crystal & space group & observed & theory & volume [Å³ per atom] \\
\hline
Ba$_3$Zn$_2$NpO$_9$ & P-3m1 & - & r2SCAN & 14.2 \\
FrMnVF$_6$ & Imma & - & r²SCAN+U & 16.8 \\
YScRhPd & F-43m & - & r2SCAN & 18.9 \\
NaCoNp$_2$O$_8$ & Cmmm & - & r2SCAN & 12.7 \\
Pa$_4$VO$_{10}$ & R-3m & - & r2SCAN & 12.7 \\
Tl$_2$MgSnO$_6$ & R3 & - & r2SCAN & 12.5 \\
WCoPt$_2$ & I4/mmm & - & r2SCAN & 14.2 \\
LaScIr & P4/nmm & - & r2SCAN & 23.8 \\
orthorhombic C₄N₂S₂BrCl & Pnma & volume 18.59 Å³/atom (100 K, diffraction) & r²SCAN+rVV10 & 18.0 \\
C$_7$H$_9$FO$_2$ & C2/c & - & r²SCAN+rVV10 & 8.7 \\
Ca$_2$Pd$_7$GaP$_3$ & I-4m2 & - & r2SCAN & 16.8 \\
Sn$_3$B$_3$O$_7$F & Pna2$_1$ & - & r2SCAN & 15.8 \\
RbVO(PO$_4$) & P2$_1$2$_1$2$_1$ & volume 15.62 Å³/atom (296 K, diffraction) & r²SCAN+U & 15.7 \\
Ta$_2$WMo$_8$ & C2/m & - & r2SCAN & 16.0 \\
BiMnSe$_2$ & R-3m & - & r²SCAN+rVV10 & 24.8 \\
GdPuSe$_2$ & R-3m & - & r²SCAN+rVV10 & 24.8 \\
Rb$_3$PaU$_2$O$_9$ & P-3m1 & - & r2SCAN & 16.4 \\
Sr$_3$Au$_9$Ga$_2$ & Immm & - & r2SCAN & 22.0 \\
Fe$_2$Pd$_8$Au & Immm & - & r2SCAN & 15.2 \\
Cs$_2$CO$_3$ & P6$_3$/mmc & Cs2CO3 (P21/c): volume 21.21 Å³/atom (diffraction) & r2SCAN & 21.5 \\
Mn$_6$SbO$_{12}$ & R-3 & - & r²SCAN+U & 10.5 \\
Ba2HgBr6 & P21/c & - & r²SCAN+rVV10 & 32.9 \\
AgIn12Bi6 & R-3 & - & r²SCAN+rVV10 & 29.0 \\
Sb2(SO4)3 & R-3c & Sb2(SO4)3 (P21/c): volume 12.96 Å³/atom (diffraction) & r2SCAN & 14.8 \\
Tl$_6$IBr$_3$F$_2$ & C2/m & - & r²SCAN+rVV10 & 29.1 \\
Ag2Au4Al & Cmmm & - & r2SCAN & 17.4 \\
VMoFe$_2$ & P4/mmm & - & r2SCAN & 13.2 \\
Na$_2$Cu$_2$MnTe$_4$ & C2/m & - & r2SCAN & 24.9 \\
Ca$_2$RhIr$_3$Sn$_4$ & P-4m2 & - & r2SCAN & 21.4 \\
Cu$_2$HgI$_5$ & P1 & - & r²SCAN+rVV10 & 34.1 \\
InSe & C2/m & - & r²SCAN+rVV10 & 29.8 \\
GdAuIn & P-62m & volume 22.68 Å³/atom (diffraction) & r2SCAN & 23.3 \\